DFT results

- tin monophosphide (P6₃/mmc), wurtzite starting geometry: DFT-PBE mean Fermi velocity 6.293 10⁵ m/s
- K3W4O12 (Im-3m), at 12 GPa: DFT-PBEsol (remark: doubtful) density of states within about 0.4 eV of the Fermi level 0.162 states/eV per atom
- Cd₅S₅SeZn (P3m1): DFT-PBEsol hole mass (harmonic mean over directions) 0.359 m_e
- Ga₆N₅P (P3m1): DFT (r2SCAN) density 5.665 g/cm³, mean distance to the nearest neighbour 1.982 Å, lattice constant a 3.285 Å, lattice constant c 16.29 Å, mean distance from the Ga site to its first shell of neighbours 1.982 Å
- NiO₇P₂Rb₂ (Cm): DFT (r2SCAN) net magnetic moment 0.17 μB/atom
- Hf₇Si₈Ta (Pmmm): DFT (r2SCAN) calculated band gap 0.00 eV
- Ag₂NiSn (Fm3̄m), at a pressure of 12 GPa: r2SCAN+rVV10 volume 15.2 Å³/atom
- AlGa₃Sb₅Tl (R3m): BLYP+D3(BJ) volume 30.9 Å³/atom
- CuMoTi (F4̄3m): DFT (r2SCAN) calculated band gap 0.00 eV
- pyrochlore lutetium hafnate (Fd3̄m): DFT-PBEsol density 9.884 g/cm³, mean distance to the nearest neighbour 2.106 Å, lattice constant a 10.32 Å, mean distance from the Hf site to its 6 nearest neighbours 2.058 Å; vs expt.: Lu2Hf2O7 (defect-fluorite, Fm-3m): density 9.95 g/cm³
- barium aluminum tantalate (Fm3̄m): DFT (r2SCAN) (remark: without LO-TO splitting) highest zone-center phonon frequency 782 cm-1
- Cd₇SSe₂Te₄ (Cm): SevenNet-0 (machine-learned potential) bulk modulus 36 GPa
- Al₄InN₆Y (P3m1): PET-MAD-S 1.6 (machine-learned potential) volume 12.4 Å³/atom
- indium(II) telluride, sheet, +0.5% in-plane uniaxial strain perpendicular to the shortest lattice vector: AM05 ionization energy 5.30 eV
- L10 NiFe (P4/mmm): DFT (LDA) density of states within about 0.2 eV of the Fermi level 0.593 states/eV per atom, mean Fermi velocity 4.783 10⁵ m/s, spin polarisation near the Fermi level -37.79 %, largest spin moment on one atom 2.644 μB; vs expt.: NiFe (alloy, Fm-3m): ordered moment 2.6 μB (for Fe, neutron diffuse scattering)
- LiNbO3-type lithium metatantalate, +2.4% (0001) biaxial strain: DFT (r2SCAN) (remark: without LO-TO splitting) highest zone-center phonon frequency 910 cm-1
- NaBS2 (P21/c): PBE+D3 hole mass (harmonic mean over directions) 0.756 m_e
- MgO₂Zn (P3̄m1), uniaxially strained by -2.4% along [112̄0]: DFT (r2SCAN) mean electron effective mass 0.35 m_e
- ClFPb (P6₃/mmc): DFT-PBE mean electron effective mass 0.60 m_e
- AlN₄Y₃ (Pm): DFT-PBEsol mean electron effective mass 0.34 m_e
- C₂SiTa (Pm), uniaxially strained by -2.25% along [001]: DFT (r2SCAN) lattice constant a 5.725 Å, lattice constant b 3.224 Å, lattice constant c 13.18 Å, density 7.952 g/cm³, mean distance to the nearest neighbour 1.933 Å, shortest distance from Ta to its first shell of neighbours 2.020 Å
- AsGa₃PSb (Imm2): revPBE+D3(BJ) mean electron effective mass 0.05 m_e
- Mo₂Ti (Fmmm): revTPSS calculated band gap 0.00 eV
- CoNiSi4 (P4/mmm), +2% uniaxial strain along [001]: GFN1-xTB (tight binding) lowest optical phonon at the zone centre (negative if imaginary) 23.73 cm⁻¹